Calculated properties

triclinic C<sub>18</sub>H<sub>12</sub>N<sub>4</sub> [P-1, triclinic], +1.5% biaxial strain in the (001) plane by non-SCC DFTB+LJ (tight binding) => theoretical smallest direct gap 2.164 eV
monoclinic Si<sub>2</sub>H<sub>2</sub>Cl<sub>4</sub> [P2<sub>1</sub>/c, monoclinic], at 2 GPa by HSE06+D3 => theoretical smallest direct gap 5.830 eV
cubic Cu<sub>3</sub>NbS<sub>4</sub> [P-43m, cubic], on the lattice of Cu3VS4 by evGW@r2SCAN (remark: doubtful: the step to a band edge, which was taken from another method's bands, may not hold here) => theoretical smallest direct gap 3.014 eV
Zn<sub>2</sub>SiO<sub>4</sub>-II, at 2.5 GPa by PBEsol => theoretical smallest direct gap 2.868 eV; vs experiment: Zn2SiO4 (willemite, R-3) at ambient pressure: band gap 5.4 eV
triclinic C<sub>10</sub>H<sub>16</sub>N<sub>2</sub>O<sub>8</sub>Pd [P1, triclinic] by r2SCANh => theoretical smallest direct gap 3.846 eV
monoclinic TaNbO<sub>5</sub> [Pm, monoclinic] by r2SCAN => theoretical smallest direct gap 2.853 eV
r-BN, at 6 GPa by rVV10 => theoretical smallest direct gap 4.718 eV; vs experiment: BN (hexagonal (h-BN), P63/mmc): smallest direct gap 6.4 eV (film, 300 K, photocurrent spectroscopy)
trigonal HgCd<sub>2</sub>S<sub>2</sub>Se [P3m1, trigonal], on the lattice of HgZn2S2Se by LDA (remark: doubtful: the gap is so narrow that the bands may be crossed or inverted) => theoretical smallest direct gap 0.120 eV
SrAl2O4 [P21], -0.5% biaxial strain in the (100) plane by HSE06 => theoretical smallest direct gap 6.070 eV; vs experiment: unstrained SrAl2O4 (P21): optical gap 6.5 eV (onset of fundamental absorption in VUV spectra)
tetragonal LiAgCrO<sub>4</sub> [I-4, tetragonal], +2.4% uniaxial strain along [001] by HSE06 => theoretical smallest direct gap 3.346 eV, median energy of the optical transitions 7.569 eV, energy relative to the unstrained cell 0.744 meV/atom, uniaxial stress, positive in tension 0.639 GPa
TlNbO4 [P2/c] by DSH => theoretical smallest direct gap 4.330 eV
monoclinic CH<sub>7</sub>N<sub>7</sub>O<sub>4</sub> [Pc, monoclinic], +0.75% biaxial strain in the (001) plane by HSE06+D3 => theoretical smallest direct gap 3.969 eV, energy relative to the unstrained cell -0.047 meV/atom, mean in-plane stress, positive in tension 0.067 GPa
hexagonal Cd<sub>2</sub>WMoN<sub>4</sub> [P-6m2, hexagonal], on the lattice of Zn2WMoN4 by HSE06 => theoretical smallest direct gap 2.208 eV
C6H2Cl2O4 [P21/c], at 3 GPa by PBEsol+D3(BJ) => theoretical smallest direct gap 0.416 eV
monoclinic Rb<sub>2</sub>Ge<sub>2</sub>Se<sub>5</sub> [P2<sub>1</sub>/c, monoclinic] by HSE06 => theoretical smallest direct gap 2.925 eV
B3 BeSe, -2% biaxial strain in the (111) plane by DD-PBE0 => theoretical smallest direct gap 5.453 eV; vs experiment: unstrained BeSe (zincblende, F-43m): smallest direct gap 5.5 eV (direct gap at zone centre)
rhombohedral Al<sub>6</sub>BAs<sub>7</sub> [R3m, rhombohedral], +2.25% biaxial strain in the (0001) plane, other dimensions held by r2SCAN => theoretical smallest direct gap 0.454 eV
cubic NO<sub>2</sub> [Im-3, cubic] by LDA => theoretical smallest direct gap 2.684 eV
cubic SiC<sub>2</sub>N<sub>4</sub> [Pn-3m, cubic], +2% biaxial strain in the (001) plane by DSH (remark: doubtful: the step to a band edge, which was taken from another method's bands, may not hold here) => theoretical smallest direct gap 7.482 eV
hexagonal CuCNS [P6<sub>3</sub>mc, hexagonal], -1.5% uniaxial strain along [11-20] by mBEEF => theoretical smallest direct gap 2.682 eV; vs experiment: CuCNS (rhombohedral beta-CuCNS, R3m): smallest direct gap 3.84 eV (film, UV-vis absorption)
rhombohedral In<sub>2</sub>Al<sub>5</sub>P<sub>3</sub>As<sub>4</sub> [R3m, rhombohedral] by HSE06 => theoretical smallest direct gap 1.822 eV
monoclinic CuAgSc<sub>2</sub>S<sub>3</sub>Te [Cm, monoclinic] by HSE06 => theoretical smallest direct gap 2.027 eV, hole mass (harmonic mean over directions) 0.808 m_e
orthorhombic MgZn<sub>5</sub>S<sub>6</sub> [C222, orthorhombic], -3% uniaxial strain along [001] by mTASK => theoretical smallest direct gap 4.285 eV
hexagonal CsScTe<sub>2</sub> [P6<sub>3</sub>/mmc, hexagonal] by RS-DDH => theoretical smallest direct gap 2.135 eV